Computed values

strained cells' levels (r2SCAN, without spin-orbit coupling) gives rhombohedral Tl2CaSe2 [R-3m] (temperature: 600, bands: hse06, carriers: electrons, doping: 19) an electrons' deformation potential of 2.2 eV.

perturbation theory (r2SCAN) predicts that MgGe3Te4 [Cm] (temperature: 600, bands: hse06, carriers: holes, doping: 19) has an electronic permittivity, as AMSET was given it of 29.1.

r2SCAN+rVV10 predicts that orthorhombic Ba2AgBi [Amm2] has a volume of 38.5 Å³ per atom.

r2SCAN+rVV10 predicts that cubic La7Po8 [Fm-3m] has a net moment of 0.00 μB per atom.

r²SCAN predicts that NaFeS2 [I-42d] has a bulk modulus of 38 GPa.

r²SCAN predicts that chalcopyrite-type BeSiP2 has a volume of 16.7 Å³ per atom.

r2SCAN+rVV10 gives TaSb3O8 [P-1] a net moment of 0.00 μB per atom.

r2SCAN+U predicts that a (110)-oriented tetragonal ZnNiMnF6 surface [P42nm] has a surface energy of 0.62 J/m².

HSE06 predicts that orthorhombic CdGaAsS [Pmn21] has a calculated band gap of 1.49 eV.

HSE06 predicts that pyrite-type MgO2 has a calculated least direct gap of 6.48 eV. In experiments on MgO2 (Pa-3), the optical gap is 4.41 eV (nanostructure, UV-Vis absorption).

r²SCAN predicts that orthorhombic ReOsB4 [Pmm2] has an energy of formation of -0.31 eV per atom.

r2SCAN+rVV10 gives monoclinic BaSbSe2F [P21] a density of 5.24 g/cm³, an energy above competing phases of 6 meV/atom and a cohesive energy of 4.20 eV/atom.

r²SCAN predicts that a (0001)-oriented trigonal Y3NiRh2 surface [P-3m1] (spin-restricted) has a surface energy of 1.31 J/m².

r2SCAN+rVV10 predicts that orthorhombic Sr3NiO4 [Pnma] has a net moment of 0.00 μB per atom.

r²SCAN predicts that a (114)-oriented tetragonal Mn5SiB2 surface [I4/mcm] has a surface energy of 2.38 J/m².

HSE06, on the structure from r2SCAN, of the electrons alone, at long wavelengths gives monoclinic LiSr2InB4O10 [P21/c] a birefringence in HSE06 of 0.093 and a refractive index in HSE06 of 1.686.

HSE06 gives orthorhombic BaHfTe3 [Pnma] a calculated band gap of 0.87 eV.

r²SCAN predicts that cubic Cd6Si5Sb12 [I-43m] has an energy of formation of 0.07 eV per atom.

r²SCAN gives a (100)-oriented cubic Ta4C3N surface [Pm-3m] a surface energy of 1.57 J/m².

r²SCAN predicts that Sc3ON [Fddd] has a density of 3.97 g/cm³, an energy above competing phases of 40 meV/atom, a cohesive energy of 6.12 eV/atom and a states at Fermi level of 0.38 per eV per atom.

r2SCAN+U predicts that a (010)-oriented orthorhombic LiFe2GaRh2O8 surface [P212121] has a work function of 5.04 eV.

HSE06 with spin-orbit coupling where it matters, at 300 K gives Sr3Fe2O5Cl2 [I4/mmm] (carriers: holes) (remark: without spin-orbit coupling) a density-of-states mass of the holes in HSE06 of 4.22 mₑ.

r2SCAN+U predicts that triclinic Ba3WO6 [P-1] has a calculated band gap of 3.41 eV.

Boltzmann equation in PET-MAD, on a structure that the potential relaxed and DFT didn't gives rhombohedral AlGe2P [R3m] (temperature: 300) a mean lattice thermal conductivity at 300 K by the Boltzmann equation in a learned potential of 43.26 W/(m K), a lattice thermal conductivity in its best direction at 300 K by the Boltzmann equation in a learned potential of 47.65 W/(m K), a lattice thermal conductivity in its worst direction at 300 K by the Boltzmann equation in a learned potential of 34.49 W/(m K), a ratio of the best direction's lattice thermal conductivity to the worst's at 300 K by the Boltzmann equation in a learned potential of 1.38, a mean lattice thermal conductivity with one isotope of each element at 300 K by the Boltzmann equation in a learned potential of 47.39 W/(m K) and a mean width of the phonons, as a share of their frequency, at 300 K by the Boltzmann equation in a learned potential of 0.40 %.

strained cells' levels (r2SCAN, without spin-orbit coupling) predicts that trigonal Y3AgCuAuTe6 [P3] (temperature: 900, bands: hse06, carriers: holes, doping: 19) has a holes' deformation potential of 1.9 eV.

r²SCAN gives cubic Fe3Co9Si4 [Pm-3m] a net moment of 1.31 μB per atom.

r²SCAN predicts that the (01-13) surface of Sc6AlB8O3 [P-3m1] has a surface energy of 2.16 J/m².

r²SCAN gives Zn11Pb [I41/amd] a volume of 16.0 Å³ per atom.

r²SCAN gives trigonal CsCu3O2 [P-3m1] a density of 4.68 g/cm³, an energy above competing phases of -13 meV/atom and a cohesive energy of 3.83 eV/atom.

G0W0 with spin-orbit coupling gives orthorhombic Bi2TiO5 [Cmc21] a calculated band gap of 4.11 eV.

HSE06+D3 gives AgZn2AlS4 [Pmn21] an energy of formation of -0.91 eV per atom.

r²SCAN gives trigonal ZrNbB2S [P3m1] a bulk modulus of 204 GPa.